Simulation summary

Ba₂NiGaF₉ (space group P2₁) / PBE+U / largest spin moment on one atom: 1.830 μB
B2 PtMn (space group Pm3̄m) / PBE (remark: not the ground state) / largest spin moment on one atom: 3.781 μB; vs experiment: PtMn (P4/mmm): ordered moment 4.3 μB (powder, for Mn, 295 K, neutron diffraction)
SrMnSb₂ (space group I4̄m2), at 8 GPa / r2SCAN / largest spin moment on one atom: 3.955 μB; vs experiment: SrMnSb2 (orthorhombic Pnma) at ambient pressure: ordered moment 3.8 μB (for Mn, neutron diffraction)
Mn3CoNi4 (space group Cmmm), +1.6% biaxial strain in the (001) plane, other dimensions held / PBE / largest spin moment on one atom: 3.466 μB / mean in-plane stress, positive in tension: 5.664 GPa